double perovskite Sr2AlNbO6 / r2SCAN+D3 / electronic permittivity: 4.24
YAG (Y3Al5O12) (Ia-3d), on the r2SCAN+rVV10 structure / DFT (r2SCAN) / electronic permittivity: 3.40 [experiment: electronic permittivity 3.5 (garnet)]
Ag6Mo10O33 (P-1, triclinic) / B3LYP (remark: it relaxed far from the starting structure) / electronic permittivity: 3.80
NaCl-type SrS, on the r2SCAN+D4 structure / DFT (r2SCAN) / electronic permittivity: 4.29 [experiment: electronic permittivity 4.4 (rock-salt)]
double perovskite Ca2AlNbO6 / DFT (r2SCAN) / electronic permittivity: 4.22
paraelectric SbSI / DFT (PBE) / electronic permittivity: 8.22 [experiment: SbSI (phase not stated): electronic permittivity 10 (along c, 295 K)]
1T-ZrS2 (P-3m1) / DFT (PBE) / electronic permittivity: 7.55 [experiment: electronic permittivity 9.23 (in the basal plane, infrared reflectivity)]
beta-GaS (P6_3/mmc, hexagonal) / r2SCANh / electronic permittivity: 5.35 [experiment: electronic permittivity 5.3 (hexagonal, along c)]
Ba2TbNbO6 (I4/m) / DFT (PBE) / electronic permittivity: 4.83
cubic BAs (F-43m) / HSEsol / electronic permittivity: 8.90
ScF3 (Pm-3m) / PBE0 / electronic permittivity: 2.01
α-SnSe (Pnma) / revPBE+D3 / electronic permittivity: 24.8 [experiment: electronic permittivity 18 (single crystal, along b, 295 K, far-infrared reflectance)]
inverse spinel CuFe2O4 (Imma, orthorhombic) / PBE0 / electronic permittivity: 5.40
Si / r2SCAN0 / electronic permittivity: 10.6 [experiment: electronic permittivity 11.68]
LiCuVO4 (Imma, orthorhombic), on the r2SCAN+rVV10 structure / hybrid DFT (HSE06) (remark: on the structure from r²SCAN+rVV10) / electronic permittivity: 4.28
B1 PbTe, on the r2SCAN+rVV10 structure / DFT (r2SCAN) / electronic permittivity: 23.5 [experiment: electronic permittivity 32.8]
tetragonal ZrO2 / RPBE / electronic permittivity: 5.42 [experiment: electronic permittivity 4.9 (tetragonal, average over directions)]
Na3AlF6 (P21/c) / HSE06+D3 / electronic permittivity: 1.81
BaNd2ZnO5 (I4/mcm, tetragonal) / r2SCAN0 / electronic permittivity: 3.97
chalcopyrite CdGeP2 (I-42d, tetragonal), on the r2SCAN structure / DFT (PBEsol) (remark: on the structure from r²SCAN) / electronic permittivity: 12.9 [experiment: electronic permittivity 9.85 (chalcopyrite)]
chalcopyrite AgGaSe2 / hybrid DFT (HSE06) / electronic permittivity: 6.91 [experiment: electronic permittivity 6.8 (298 K)]
LiF (Fm-3m), on the r2SCAN structure / hybrid DFT (HSE06) (remark: on the structure from r²SCAN) / electronic permittivity: 1.97 [experiment: electronic permittivity 1.92]
Dy3Ga5O12 (Ia-3d, cubic) / BLYP / electronic permittivity: 4.14
BaTm2ZnO5 (Pnma, orthorhombic), on the r2SCAN+rVV10 structure / DFT (r2SCAN) / electronic permittivity: 4.18